Simulation summary

According to SevenNet-0 (machine-learned potential), Pb2BiTaO6 (#87) (remark: without LO-TO splitting) has a highest phonon wavenumber at q = 0 (without LO–TO splitting) of 714 cm⁻¹.
According to PBE+D3(BJ), Sb2Te3 (#166) (biaxial ε∥ = -1%, (0001) plane) (remark: without LO-TO splitting) has a highest phonon wavenumber at q = 0 (without LO–TO splitting) of 171 cm⁻¹. As measured, unstrained Sb2Te3 (rhombohedral, R-3m) has a highest zone-centre phonon of 165 cm⁻¹ (Raman spectroscopy).
According to PBE, TiSiC2 (#186) (+2% equibiaxial strain in (0001), other strain components zero) (remark: without LO-TO splitting) has a highest phonon wavenumber at q = 0 (without LO–TO splitting) of 753 cm⁻¹.
According to r²SCAN, SrIn2As2 (#194) (under uniaxial strain of -3.6% in the [11-20] direction) (remark: without LO-TO splitting) has a highest phonon wavenumber at q = 0 (without LO–TO splitting) of 215 cm⁻¹.
At the PBE level, Ga3PAs2 (Imm2) (on the lattice of In3PAs2) (remark: without LO-TO splitting) shows a highest phonon wavenumber at q = 0 (without LO–TO splitting) of 246 cm⁻¹.
At the LDA level, AuCuSn2 (Pmma) (remark: without LO-TO splitting) shows a highest phonon wavenumber at q = 0 (without LO–TO splitting) of 226 cm⁻¹.
At the PBE level, C15 LaNi2 (#227) (biaxial ε∥ = +1%, (111) plane) (remark: without LO-TO splitting) shows a highest phonon wavenumber at q = 0 (without LO–TO splitting) of 205 cm⁻¹.
According to PBEsol, GaInN2 (#166) (remark: without LO-TO splitting) has a highest phonon wavenumber at q = 0 (without LO–TO splitting) of 562 cm⁻¹.
According to PBE+D4, tetradymite-type Sb2SeTe2 (remark: without LO-TO splitting) has a highest phonon wavenumber at q = 0 (without LO–TO splitting) of 181 cm⁻¹. Experimentally, it has a highest zone-centre phonon of 168 cm⁻¹ (rhombohedral tetradymite-type, 300 K, polarised micro-Raman).
At the AM05 level, ScInN2 (R-3m) (+0.75% biaxial strain in the (0001) plane) (remark: without LO-TO splitting) shows a highest phonon wavenumber at q = 0 (without LO–TO splitting) of 564 cm⁻¹.
At the PBE+D3(BJ) level, Li2ClF (P4/mmm) (+1.5% uniaxial strain along [100]) (remark: doubtful; without LO-TO splitting) shows a highest phonon wavenumber at q = 0 (without LO–TO splitting) of 535 cm⁻¹.
At the PBE level, ferroelectric LiNbO3 (R3c) (-1.5% uniaxial strain along [11-20], other dimensions held) (remark: without LO-TO splitting) shows a highest phonon wavenumber at q = 0 (without LO–TO splitting) of 863 cm⁻¹. When unstrained LiNbO3 (R-3) is measured, the highest zone-centre phonon is 738 cm⁻¹ (powder, Raman scattering).
At the LDA level, Ga3Al3PAs5 (#156) (remark: without LO-TO splitting) shows a highest phonon wavenumber at q = 0 (without LO–TO splitting) of 437 cm⁻¹.
At the PET-OMat-S (machine-learned potential) level, Ru2RhNiAl4 (#166) (remark: without LO-TO splitting) shows a highest phonon wavenumber at q = 0 (without LO–TO splitting) of 345 cm⁻¹.
At the PBE level, rock-salt CsBr (Fm-3m) (at 1 GPa) (remark: without LO-TO splitting) shows a highest phonon wavenumber at q = 0 (without LO–TO splitting) of 78 cm⁻¹. In the lab, CsBr (Pm-3m) at ambient pressure shows a highest zone-centre phonon of 76.39 cm⁻¹ (measured phonon dispersion).
At the PET-OMat-S (machine-learned potential) level, Ba2LaVO6 (#87) (remark: without LO-TO splitting) shows a highest phonon wavenumber at q = 0 (without LO–TO splitting) of 727 cm⁻¹.
At the Stillinger-Weber (force field) level, CdZnSe2 (#156) (remark: without LO-TO splitting) shows a highest phonon wavenumber at q = 0 (without LO–TO splitting) of 318 cm⁻¹.
At the AM05 level, RhSn (#194) (remark: without LO-TO splitting) shows a highest phonon wavenumber at q = 0 (without LO–TO splitting) of 210 cm⁻¹.
According to SevenNet-l3i5 (machine-learned potential), Pb2ZrRuO6 (#38) (remark: without LO-TO splitting) has a highest phonon wavenumber at q = 0 (without LO–TO splitting) of 712 cm⁻¹.
At the SevenNet-l3i5 (machine-learned potential) level, VCo3Si4 (#146) (remark: without LO-TO splitting) shows a highest phonon wavenumber at q = 0 (without LO–TO splitting) of 424 cm⁻¹.
According to LDA, CdHgTe2 (#156) (at 2 GPa) (remark: without LO-TO splitting) has a highest phonon wavenumber at q = 0 (without LO–TO splitting) of 162 cm⁻¹.
According to SevenNet-0 (machine-learned potential), FeIrPt2 (#225) (remark: without LO-TO splitting) has a highest phonon wavenumber at q = 0 (without LO–TO splitting) of 164 cm⁻¹.
At the PET-MAD-S 1.6 (machine-learned potential) level, NbVGa6 (#12) (remark: without LO-TO splitting) shows a highest phonon wavenumber at q = 0 (without LO–TO splitting) of 251 cm⁻¹.
According to SevenNet-l3i5 (machine-learned potential), cubic perovskite BaTiO3 (remark: without LO-TO splitting) has a highest phonon wavenumber at q = 0 (without LO–TO splitting) of 455 cm⁻¹. As measured, BaTiO3 (P4mm) has a highest zone-centre phonon of 515 cm⁻¹ (single crystal, Raman).
At the SevenNet-0+D3(BJ) (machine-learned potential) level, Rh2O3 (R-3c) (+1.6% biaxial strain in the (0001) plane) (remark: without LO-TO splitting) shows a highest phonon wavenumber at q = 0 (without LO–TO splitting) of 504 cm⁻¹.
At the PBE level, hcp Y (#194) (+2.4% equibiaxial strain in (0001), other strain components zero) (remark: without LO-TO splitting) shows a highest phonon wavenumber at q = 0 (without LO–TO splitting) of 149 cm⁻¹.
According to MACE-MPA-0 (machine-learned potential), Li6CSe (#187) (remark: without LO-TO splitting) has a highest phonon wavenumber at q = 0 (without LO–TO splitting) of 524 cm⁻¹.
According to EAM (force field), FeCo5Pd2 (P3m1) (remark: without LO-TO splitting) has a highest phonon wavenumber at q = 0 (without LO–TO splitting) of 310 cm⁻¹.
At the PBEsol level, a sheet of CoI2 (remark: without LO-TO splitting) shows a highest phonon wavenumber at q = 0 (without LO–TO splitting) of 208 cm⁻¹.
According to PW91, B2Te5 (I4/m) (remark: without LO-TO splitting) has a highest phonon wavenumber at q = 0 (without LO–TO splitting) of 617 cm⁻¹.
At the PBE level, rock-salt ZrN (Fm-3m) (remark: without LO-TO splitting) shows a highest phonon wavenumber at q = 0 (without LO–TO splitting) of 478 cm⁻¹.
At the SevenNet-l3i5 (machine-learned potential) level, Ta4V2C3N3 (P-62m) (remark: without LO-TO splitting) shows a highest phonon wavenumber at q = 0 (without LO–TO splitting) of 704 cm⁻¹.